First-principles data

rock-salt InN (space group Fm-3m) | GFN1-xTB (tight binding) | isotropic shear modulus μ (Hill approximation) 72.35 GPa | Young's modulus (Voigt–Reuss–Hill average) 182.0 GPa | elastic stiffness c11 290.4 GPa | elastic stiffness c12 42.49 GPa | elastic stiffness c44 49.67 GPa
CuGaC<sub>2</sub>O<sub>6</sub> (space group No. 148) | PBE | enthalpy of formation -1.26 eV per atom
CsPbBr<sub>2</sub>I (space group No. 38), +3% uniaxial strain along [100] | PBE | conduction-band effective mass 0.20 mₑ
indium(II) selenide, sheet | PBE | valence band maximum below the vacuum level 5.95 eV
Rb<sub>2</sub>MnFe<sub>3</sub>F<sub>10</sub> (space group No. 2) | PBE+U | max. atomic spin moment m<sub>s</sub> 4.670 μ_B
Si<sub>3</sub>C<sub>2</sub>Ge (space group No. 44), +1.6% uniaxial strain along [100], other dimensions held | PBEsol | average distance from each atom to its closest neighbor 1.990 Å | shortest C nearest-neighbour distance 1.919 Å | maximum first-shell C–neighbour separation r<sub>max</sub> 1.947 Å
Ga8TeSe7 (space group P3m1), +1.5% uniaxial strain along [11-20], other dimensions held | PET-OMat-S+D3(BJ) (machine-learned potential) | total energy per atom referenced to zero strain 1.488 meV atom⁻¹ | uniaxial stress (tension positive) 1.248 GPa
Nb3WO8 (space group C2/m), -1.5% uniaxial strain along [010] | PBE (remark: doubtful: the average over energy may be far from the value at the Fermi level itself, and can even change the other way) | near-Fermi-level density of states (DOS, window half-width ≈ 0.4 eV) 0.440 states/eV per atom
YSc<sub>4</sub>N<sub>5</sub> (space group No. 166), -3% biaxial strain in the (0001) plane | PET-OMAD-S (machine-learned potential) | average volume per atom 11.2 Å^3/atom
aluminium nitride (space group No. 187) | LDA | bulk modulus 112 GPa [expt.: AlN (P63mc): bulk modulus 205 GPa]
ZrNb<sub>2</sub>N<sub>3</sub> (space group No. 71) | r2SCAN | near-Fermi-level density of states (DOS, window half-width ≈ 0.2 eV) 0.373 states/eV per atom
NiAs-type PtSn | PBE | average volume per atom 20.8 Å^3/atom [expt.: volume 19.81 Å³/atom (diffraction)]